Computed values

intermetallic LuIr$_2$ (space group Fd$\bar{3}$m)
functional: revPBE
lattice constant a: 7.546 Å
expt.: a = 7.46 Å (diffraction)

omeiite (OsAs2) (space group Pnnm)
functional: revPBE+D3
lattice constant a: 5.409 Å
lattice constant b: 6.176 Å
lattice constant c: 2.987 Å
expt.: a = 5.412, b = 6.19, c = 3.013 Å (on the paper's own axes)